DFT results

| crystal | space group | case | experimental value | functional | result |
|---|---|---|---|---|---|
| O12Si3W2 | R-3c, #167 | - | - | r2SCAN0 | V/N 14.1 Å³ per atom |
| AsPZr2 | P63/mmc, #194 | spin-orbit: if heavy | - | r2SCAN | r2SCAN square-wire resistivity ρ (w = 8 nm, T = 300 K, any SOC correction included) 48.8 uOhm cm |
| PbSn3O8 | C222 | - | - | r2SCAN+rVV10 | net magnetic moment μ 0.00 μB per atom |
| S2Te7 | C2, #5 | temperature: 300 | - | r2SCAN+rVV10 | κL along the highest-κ direction at 300 K (r2SCAN, BTE) 1.47 W/mK; average lattice thermal conductivity κL at 300 K without isotope scattering (Boltzmann transport equation, r2SCAN) 1.11 W/mK; four-phonon scattering fraction for heat-carrying modes at 300 K from the Boltzmann transport equation with r2SCAN 7.6 %; phonon mean free path at 50% cumulative lattice thermal conductivity at 300 K (BTE, r2SCAN) 18.7 nm; κ_lat along the a axis at 300 K from the phonon Boltzmann equation in r2SCAN 0.83 W/mK; phonon thermal conductivity along b at 300 K from r²SCAN Boltzmann transport calculations 1.01 W/mK |
| Tl2TeCl6 | Fm-3m | - | - | HSE06 | assured electron DOS mass mde calculated with the HSE06 hybrid functional 1.58 m_e; smallest HSE06 direct gap between the first and second conduction bands near the band edge (up to 5 eV) 0.69 eV |
| Mn2NbP12 | C2/c, #15 | - | - | r2SCAN+U | min. optical phonon freq. 149 cm^-1 |
| MgN2Ta (10-14) | R-3m, #166 | - | - | r2SCAN | work function 2.49 eV |
| F6Li3U | Cmcm, #63 | - | - | r2SCAN+U | shear modulus 42 GPa; Young's modulus of elasticity 108 GPa |
| RhSn | Pnma, #62 | - | - | r2SCAN | ΔHf -0.49 eV/atom |
| Al7As3S6 | Cmc21 | - | - | r2SCAN+rVV10 | V/N 22.4 Å³ per atom |
| GeTe | P63mc, #186 | - | GeTe (R3m): density = 6.14 g/cm³, cohesive energy = 589 kJ/mol, or 3.05 eV per atom (heats of formation) | r2SCAN+rVV10 | theoretical density 4.93 g cm⁻³; cohesive energy per atom 3.11 eV/atom |
| CoAuO2 | R-3m | wavelength: 500, thickness: 600, diameter: 10, bias: 0.5, gap: HSE06, bands: semilocal | - | a photodiode's simulation (drift-diffusion, with HSE06's gap and AMSET on r2SCAN+U's bands) | photodiode f_3dB 38.08 GHz; QE (λ = 500 nm) 100 %; η × f_3dB 38.08 GHz; photocurrent density at saturation 3226.4 A/cm² |
| Rb2AgVSe4 | Ibam | - | Rb2AgVSe4 (Fddd): volume = 30.71 Å³/atom (diffraction) | r2SCAN+rVV10 | V/N 29.1 Å³ per atom |
| Ca5RhSm2 (101) | P21/m, #11 | - | - | PBEsol | specific surface energy 0.61 J m⁻² |
| C2MoTi (10-10) | P63/mmc, #194 | - | - | r2SCAN | specific surface energy 2.83 J m⁻² |
| Ir6O19Sr4 | I23, #197 | - | - | r2SCAN | net magnetic moment μ 0.00 μB per atom |
| Ca2O4Ti (210) | Fd-3m, #227 | - | - | r2SCAN | specific surface energy 1.10 J m⁻² |
| As3Sn2 | R-3m, #166 | - | - | optB86b-vdW | ΔHf 0.00 eV/atom |
| MgNi3O7 | P63, #173 | - | - | r2SCAN | theoretical density 4.73 g cm⁻³; signed distance to the hull of all other phases (positive above) 42 meV/atom; cohesive energy per atom 4.49 eV/atom |
| AsClF8 | C2/c, #15 | - | - | r2SCAN+rVV10 | shear modulus 7 GPa; Young's modulus of elasticity 17 GPa |
| Hf4CdGaC2 | P-6m2 | - | - | PBEsol | computed bandgap energy 0.00 eV |
| Hf2N4ScTi (201) | Cmmm, #65 | - | - | PBEsol | specific surface energy 1.61 J m⁻² |
| AsGe6Sb3 | Pm, #6 | - | - | HSE06+D3 | computed bandgap energy 0.63 eV |
| orthorhombic perovskite O3PbZr (001) | Pbam, #55 | - | - | r2SCAN | specific surface energy 0.81 J m⁻² |
| O2Sr | C2/c, #15 | - | - | Boltzmann transport at a constant relaxation time (r2SCAN's bands fitted to HSE06's, with spin-orbit coupling) | hole transport effective mass at 600 K and a carrier density of 10²¹ cm⁻³ 4.73 m_e; Seebeck coefficient at 600 K and a hole concentration of 10²¹ cm⁻³ in the constant relaxation time approximation 256 μV K⁻¹; best-to-worst-axis S²σ ratio at 600 K, at the electron concentration that maximises the best-axis S²σ 30.6; thermoelectric power factor (PF) anisotropy ratio, best/worst axis, with hole doping optimised for the best axis (T = 600 K) 4.4; n-type Fermi surface complexity factor Nv*K* (10²¹ cm⁻³, 600 K) 7.8; Fermi surface complexity factor at a hole concentration of 10²¹ cm⁻³ and 600 K 2.1 |
| Cr3CsS3 | Fmmm, #69 | - | - | r2SCAN | maximum local magnetic moment 3.00 Bohr magnetons; Js 0.00 T; abs((N_↑ − N_↓)/(N_↑ + N_↓)) at EF 0.00 %; ferromagnetic stabilization energy relative to the lowest competing magnetic order -429 meV per magnetic atom |
| AgBi5Te2 | P-3m1, #164 | - | - | r2SCAN+rVV10 | bulk modulus K 36 GPa |
| PaFeSb | F-43m | - | - | r2SCAN | maximum local magnetic moment 0.77 Bohr magnetons; Js 0.00 T |
| Co9Ge8Sn | P-6m2, #187 | - | - | r2SCAN | ΔHf -0.07 eV/atom |
| Y2BeSi3 | P6/mmm | - | - | r2SCAN | ΔHf -0.71 eV/atom |
| BNdPt3 | P4mm, #99 | - | - | r2SCAN | ΔHf -0.96 eV/atom |
| Na4O5Te | P-1, #2 | - | - | r2SCAN | ΔHf -1.70 eV/atom |